First-principles data

[r²SCAN+rVV10] metacinnabar (mercury sulfide): volume per atom = 25.8 Å3/atom [measured: volume 25.05 Å³/atom (diffraction)]
[PBE] PbH2 (P42/mnm), at 16 GPa: lowest zone-center optical phonon frequency (negative if imaginary) = -482.3 cm⁻¹
[PBE] Tl3NbSe4 (I-43m), +2% biaxial strain in the (110) plane, other dimensions held: strain energy Es = 2.863 meV/atom, average in-plane stress (tensile positive) = 0.742 GPa
[r²SCAN+rVV10] W3MoO8 (P-6m2): computed minimum direct band gap = 1.372 eV
[PBEsol] La3YO6 (Pm), -0.5% biaxial strain in the (001) plane: volume per atom = 15.2 Å3/atom
[PBE+D3(BJ)] MoReS2Se2 (P-6m2): heat of formation = -0.56 eV per atom
[PBEsol] ScIn3Al2N6 (Cm), sheared by +2.4% between the [100] and [010] axes: computed bandgap energy = 1.12 eV
[PBE+D3] InBP2 (R3m): volume per atom = 18.3 Å3/atom
[PBE] Mo (Im-3m): density of states within about 0.2 eV of the Fermi energy = 0.632 states/eV per atom, average electron speed at the Fermi level = 7.829 10⁵ m/s, Voigt–Reuss–Hill shear modulus = 120.8 GPa, modulus of elasticity (Hill average) = 313.9 GPa, elastic constant C11 = 465.1 GPa, elastic constant C12 = 157.8 GPa [measured: shear modulus 122 GPa (bcc), Young's modulus 330 GPa (bcc), C11 463.7 GPa (single crystal, 273 K), C12 176 GPa (bcc)]
[PET-OMat-S (machine-learned potential)] RbAlO2 (Fd-3m), on the lattice of CsAlO2: bulk modulus B0 = 78 GPa
[r²SCAN+rVV10] BAs (P-6m2): lowest zone-center optical phonon frequency (negative if imaginary) = 27.82 cm⁻¹
[PBE+D3(BJ)] PtHgSb3 (I4mm): heat of formation = 0.10 eV per atom
[rVV10] Mn2AsBr (P3m1): volumetric mass density = 4.672 g/cm3, mean nearest-neighbor separation = 2.488 Å, a = 4.004 Å, c lattice constant = 6.775 Å, mean distance between the arsenic site and the 4 closest atoms = 2.463 Å
[GFN1-xTB (tight binding)] Ge7Si3 (R3m): bulk modulus B0 = 73 GPa
[MACE-MPA-0 (machine-learned potential)] RuPdIrSi6 (P3m1): heat of formation = -0.34 eV per atom
[PBEsol] GaAl2As3 (Imm2): longest center-to-vertex distance in the As coordination polyhedron = 2.467 Å